{"compound": "trigonal TlSn₂Te₃", "space_group": "P3̄m1", "method": "r²SCAN", "volume [Å³/atom]": 32.9}
{"compound": "Cu3Au-type MnPt₃", "method": "r²SCAN", "volume [Å³/atom]": 14.9, "measured": "volume 14.80 Å³/atom (diffraction)"}
{"compound": "rhombohedral Li₅Sn₂", "space_group": "R3̄m", "method": "r²SCAN", "volume [Å³/atom]": 18.0, "measured": "volume 18.37 Å³/atom (diffraction)"}
{"compound": "monoclinic Ca₂ScSbO₆", "space_group": "P2₁/c", "method": "r²SCAN", "volume [Å³/atom]": 12.2}
{"compound": "CaNiF6", "space_group": "R-3", "method": "r²SCAN", "volume [Å³/atom]": 12.8}
{"compound": "tetragonal Sr₃Ga₂O₆", "space_group": "I4/mmm", "method": "r²SCAN", "volume [Å³/atom]": 13.6}
{"compound": "FeCo7", "space_group": "Im-3m", "method": "PBEsol", "volume [Å³/atom]": 10.7}
{"compound": "monoclinic Mg₈Al₁₆Ge₈PN₃₁", "space_group": "Cm", "method": "r2SCANh", "volume [Å³/atom]": 11.2}
{"compound": "Mo2O5", "space_group": "Pmmn", "method": "r2SCAN+U", "volume [Å³/atom]": 13.8}
{"compound": "orthorhombic Si₂(CN₂)N₂", "space_group": "Aea2", "method": "r²SCAN", "volume [Å³/atom]": 13.2}
{"compound": "SrPd", "space_group": "Cmcm", "method": "r²SCAN", "volume [Å³/atom]": 27.1}
{"compound": "rhombohedral Pr₃Pt₈Pb", "space_group": "R3m", "method": "r²SCAN", "volume [Å³/atom]": 19.6}